Calculated properties

Compound	Space group	Case	Theory	Remark	Result	observed
MgV2O4	I41/amd, #141	10 GPa	GGA-PBEsol	-	volume per atom 9.8 Å³ per atom	MgV2O4 (Fd-3m) at ambient pressure: volume = 10.66 Å³/atom (diffraction)
Ta2IrNi8	C2/m, #12	+1.5% isotropic strain within the (001) plane	r²SCAN	-	DOS near E_F (about ±0.4 eV) 0.981 states/eV per atom; strain energy E_s 6.139 meV/atom; avg. in-plane stress (+ = tension) 5.332 GPa	-
C14H18Ag2Cl4N2	C2/m, #12	-	SevenNet-l3i5+D3(BJ) (machine-learned potential)	doubtful: it relaxed to a cell whose proportions differ from the given one's by over 8%	formation enthalpy -0.18 eV atom⁻¹	-
Ti3Ru	Fm-3m, #225	10 GPa	r²SCAN+SOC	-	DOS near E_F (about ±0.2 eV) 0.751 states/eV per atom; largest atomic spin magnetic moment 1.217 Bohr magnetons; largest single-atom μ_orb (magnitude) 0.020 Bohr magnetons	-
C16H8N2	P-1, #2	-	DD-r²SCANH	-	theoretical bandgap 3.00 eV	-
SrTiV2O8	C2/m, #12	-	PET-MAD-S 1.6+D3(BJ) (machine-learned potential)	-	compression modulus 63 GPa	-
W2Rh2CoAl5	P-1, #2	C2/m configuration	r²SCAN+rVV10	-	DOS near E_F (about ±0.4 eV) 0.414 states/eV per atom	-
PtRu2NiGe4	Pm, #6	-	GGA-PBEsol	-	formation enthalpy -0.36 eV atom⁻¹	-